First-principles data

* GdPdSn₂ [P4/nmm, tetragonal]: LDA (VWN) density of states N(E) averaged over approximately EF ± 0.2 eV 0.625 states/eV per atom, spin polarisation near the Fermi level -17.66 %, largest atomic spin magnetic moment 6.954 μB
* W₂Ir₃Ni₃ [P6̄m2, hexagonal]: PBEsol cell volume per atom 13 Å3/atom
* PdGa₅ [I4/mcm, tetragonal], shear strain of +6.75% between the [110] and [001] directions: PBEsol density of states N(E) averaged over approximately EF ± 0.4 eV 0.275 states/eV per atom, strain energy 8.054 meV/atom, shear stress 2.329 GPa
* GdAu₂Mg [Fm3̄m, cubic], in the GdAu₂Li lattice: LDA+U net magnetic moment μ 1.8 μB/atom
* V₄ZnAlC₂ [P6̄m2, hexagonal], ε_[11̄00] = +2%, uniaxial: r2SCAN+D3(BJ) cell volume per atom 12 Å3/atom
* CrRhF₆ [P3̄1c, trigonal]: GAM (remark: doubtful: it includes the strain energy of another functional's geometry) ΔEf -2.1 eV per atom
* FeCoPtNi [Pmmm, orthorhombic], +1% biaxial strain parallel to (001): LDA (remark: doubtful) avg. Fermi velocity vF 3.413 10⁵ m/s
* CoGe2 [P42/mnm], +3% biaxial strain in the (001) plane, other dimensions held: HSEsol+SOC computed band gap 0.0 eV; vs observed: unstrained CoGe2 (phase not stated): band gap = 0 eV (metallic, no gap)
* perovskite potassium zinc trifluoride, +2.4% biaxial strain parallel to (110): WC (remark: doubtful) mh* (harmonic average over directions) 1.114 m0
* Ga₂SbPAs₂ [P3m1, trigonal]: PBEsol+D3 density of states N(E) averaged over approximately EF ± 0.4 eV 0.261 states/eV per atom
* NbPt₃ [Pm3̄m, cubic], +1.5% strain along the [001] axis, no transverse cell relaxation: HSE06 density of states N(E) averaged over approximately EF ± 0.2 eV 1.105 states/eV per atom, avg. Fermi velocity vF 3.029 10⁵ m/s
* CaTiH₄ [R3̄m, rhombohedral]: HISS lowest q = 0 optical phonon frequency ν_opt (minus sign if imaginary) 180.4 cm-1
* Sc₆As₄TeS [C2/m, monoclinic], ε_[001] = +1%, uniaxial: r2SCAN cell volume per atom 21 Å3/atom
* Sr3PtAl2InGe2 [Amm2]: PBEsol density of states N(E) averaged over approximately EF ± 0.2 eV 0.405 states/eV per atom
* AgInTe2 [I-42d]: optB86b-vdW (remark: doubtful: the gap is so narrow that the bands may be crossed or inverted) computed min. direct gap 0.067 eV; vs observed: smallest direct gap = 1.12 eV (300 K, absorption)
* CrGa₂S₄ [P3̄m1, trigonal]: rVV10 a-axis lattice constant 3.721 Å, unit-cell edge length c 12.15 Å, density 3.644 g cm⁻³, average nearest-neighbour interatomic distance 2.349 Å; vs observed: CrGa2S4 (spinel, Fd-3m): density = 4.31 g/cm³ (X-ray density)
* SnGeSe₂ [C2, monoclinic]: optB88-vdW (remark: doubtful: it includes the strain energy of another functional's geometry) total energy with respect to the C2/m-ordered phase -1.609 meV/atom
* TaPt₂Ni [I4̄m2, tetragonal]: MACE-MPA-0 (machine-learned potential) bulk elastic modulus 268 GPa
* CsPbBr3 [P4/mbm], -1.2% biaxial strain in the (001) plane: HSE06 computed band gap 2.4 eV
* Ti₃Te₄ [R3̄m, rhombohedral]: rev-vdW-DF2 density 6.228 g cm⁻³, average nearest-neighbour interatomic distance 2.782 Å, a-axis lattice constant 3.824 Å, unit-cell edge length c 41.31 Å, avg. NN distance at the Ti site (6 neighbors) 2.814 Å
* Ag₄Cd₂SiGeS₈ [Pm, monoclinic], -2% biaxial strain parallel to (001): PBEsol (remark: doubtful: two programs disagree under PBEsol) mh* (harmonic average over directions) 0.601 m0
* C₄H₆N₆O₃ [C2/c, monoclinic]: LMBJ (remark: doubtful) mh* (harmonic average over directions) 6.258 m0
* open-framework Si (Si24) [Cmcm], +3.38% shear strain between [010] and [100]: HSE06 computed band gap 1.0 eV; vs observed: unstrained Si (Cmcm): band gap = 1.29 eV (powder, optical absorption edge)
* C₂N₂S₃ [Pnma, orthorhombic]: r2SCAN+D3(BJ) a-axis lattice constant 9.964 Å, unit-cell parameter b 12.71 Å, unit-cell edge length c 4.158 Å, density 1.869 g cm⁻³, average nearest-neighbour interatomic distance 1.440 Å; vs observed: a = 10.14, b = 12.82, c = 4.35 Å (diffraction, on the paper's own axes)
* CrTa₄NbC₆ [P2/m, monoclinic]: r2SCAN net magnetic moment μ 0.2 μB/atom
* InGaSTe [Ima2]: r2SCAN (remark: doubtful) smallest first-neighbour distance of gallium 3.153 Å, d_max from Ga to its first coordination shell 3.520 Å
* SrCaCo4N4 [I422]: vdW-DF3-opt2 cell volume per atom 14 Å3/atom
* Ag₃NbSeTe₃ [Ima2, orthorhombic], Cm ordered phase, 42% dissimilar pairs: r2SCAN cell volume per atom 32 Å3/atom
* WRe3P6Sb2 [Cm]: r2SCAN cell volume per atom 16 Å3/atom
* Fe₉Co₂Pd [P4/mmm, tetragonal]: EAM (force field) C44 115.8 GPa, ν (Hill average) 0.322, polycrystalline longitudinal sound velocity 5.718 km s⁻¹, aggregate shear-wave velocity VS 2.928 km s⁻¹, Debye temperature from elastic wave velocities 429.0 K
* CrPd₅P [P4/mmm, tetragonal]: MACE-MPA-0 (machine-learned potential) cell volume per atom 15 Å3/atom
* Cr₆IrRh [Pm3̄, cubic], -1% biaxial strain parallel to (001): PBEsol density of states N(E) averaged over approximately EF ± 0.2 eV 1.499 states/eV per atom, strain energy 4.076 meV/atom, mean in-plane stress σ∥ (positive = tensile) -5.482 GPa